First-principles data

## CsKRb2Li4Te4 (I4mm)
r²SCAN results
atomic volume: 32.8 Å³ per atom

## Zn2Ge2P2SbAs (No. 1), (001) biaxial strain, ε = +2.4%
MACE-MPA-0+D3(BJ) (machine-learned potential) results
atomic volume: 22.6 Å³ per atom

## MgHf2Ti (No. 123)
GGA-PBEsol results
atomic volume: 20.4 Å³ per atom

## cesium hexafluoroaurate (No. 166), (0001) biaxial strain, ε = -0.5%
r²SCAN+SOC results
atomic volume: 18.4 Å³ per atom

## SrLaPSe (No. 160)
MS0 results
atomic volume: 29.7 Å³ per atom

## Ga2C (No. 194)
TM results
atomic volume: 13.4 Å³ per atom

## NiSn4 (I4/mmm), +1.2% biaxial strain in the (001) plane
GGA-PBEsol results
atomic volume: 23.7 Å³ per atom

## MgZn5S2Se2Te2 (P1)
r²SCAN+D4 results
atomic volume: 23.7 Å³ per atom

## Ta3V3CN2 (P3m1)
r²SCAN+SOC results
atomic volume: 12.1 Å³ per atom

## Sr2TiGeO6 (No. 225)
OFR2 results
atomic volume: 11.4 Å³ per atom

## TaWMoN3 (No. 146)
r²SCAN results
atomic volume: 10.3 Å³ per atom

## InAl4P5 (No. 8)
r²SCAN results
atomic volume: 21.5 Å³ per atom

## ZrRu2Sn (No. 225), (001) biaxial strain, ε = -1%
GGA-PBEsol results
atomic volume: 16.2 Å³ per atom

## PdAuCuSn2 (No. 156)
HSE results
atomic volume: 19.3 Å³ per atom

## Hf2NbCN (R3m)
r²SCAN results
atomic volume: 13.7 Å³ per atom

## SrCaNI (No. 160)
GGA-PBEsol results
atomic volume: 24.1 Å³ per atom

## KAuSe (Cmcm)
r²SCANh results
atomic volume: 30.0 Å³ per atom
lab value: volume = 29.27 Å³/atom (diffraction)

## NiPdAg4 (No. 47)
GGA-PBEsol results
atomic volume: 15.2 Å³ per atom

## Sc3AlN (P63/mmc)
r²SCAN results
atomic volume: 17.7 Å³ per atom

## CuAgIn (No. 9)
MS0 results
atomic volume: 16.8 Å³ per atom

## Pb3S2Se (C2/c), -0.8% biaxial strain in the (001) plane
HISS+SOC results
atomic volume: 26.9 Å³ per atom

## Sr6SiO8 (No. 225)
rigid-ion Morse (force field) results
atomic volume: 16.7 Å³ per atom

## VW2N3 (P-62c)
GGA-PBEsol results
atomic volume: 9.5 Å³ per atom

## rhombohedral FeF3 (R-3c)
CHGNet 0.3.0 (machine-learned potential) results
remark: not the ground state
atomic volume: 13.5 Å³ per atom
lab value: volume = 12.98 Å³/atom (diffraction)

## InSnSb (P63mc), +2.4% uniaxial strain along [0001]
HSE results
atomic volume: 30.2 Å³ per atom

## YZn2Ge (P4/mmm)
r²SCAN results
atomic volume: 18.6 Å³ per atom

## VAu4 (No. 139)
GGA-PBEsol results
atomic volume: 16.2 Å³ per atom

## InAlP2 (No. 160), (11-20) biaxial strain, ε = +3%
r²SCAN results
atomic volume: 24.0 Å³ per atom

## ScZr3Al2 (No. 115)
r²SCAN results
atomic volume: 21.5 Å³ per atom

## Au3Al (No. 194)
MS0 results
atomic volume: 16.1 Å³ per atom

## wolframite-type magnesium molybdate, pressure: 4 GPa
r²SCAN results
atomic volume: 10.6 Å³ per atom
lab value: MgMoO4 (C2/m) at ambient pressure: volume = 13.23 Å³/atom (293 K, diffraction)

## SrAg2AlGe (No. 5)
r²SCAN+rVV10 results
atomic volume: 21.4 Å³ per atom